First-principles data

We ran WC on Y2HfIn3 in P4/mmm and found that its volume is 23.7 Å³ per atom. We ran SevenNet-l3i5+D3(BJ) (machine-learned potential) on LiNbF6 in Fm-3m and found that its volume is 15.4 Å³ per atom. When CuZn2Ga in Pmm2 is calculated with DFT (LDA), the volume is 13.3 Å³ per atom. When Hf2ZnN in Cmcm is calculated with PET-OMat-S (machine-learned potential), the volume is 15.1 Å³ per atom. We ran rVV10 on Ca4BiTeSBr in I-4m2 and found that its volume is 30.1 Å³ per atom. We ran DFT (r2SCAN) on CdMgAsO4F in C2/c and found that its volume is 11.9 Å³ per atom. When A15 Nb3Rh is calculated with LAK, the volume is 17.8 Å³ per atom. Experiment gives Nb3Rh (Pm-3n) a volume of 16.73 Å³/atom (diffraction). When NbPtMo2S8 in P-6m2 is calculated with r²SCAN+D3(BJ), the volume is 18.6 Å³ per atom. We ran EAM (force field) on MoPt2Cu in P4/mmm and found that its volume is 14.3 Å³ per atom. We ran DFT (r2SCAN) on carbon in Fd-3m (uniaxial strain ∥ [111]: -1.2%) and found that its volume is 5.6 Å³ per atom. As measured, unstrained C (Fd-3m) has a volume of 5.67 Å³/atom (diffraction). We ran r²SCAN+SOC on Zr2MoAg in P4/mmm and found that its volume is 19.4 Å³ per atom. When chalcopyrite zinc tin antimonide is calculated with SevenNet-l3i5 (machine-learned potential), the volume is 32.7 Å³ per atom.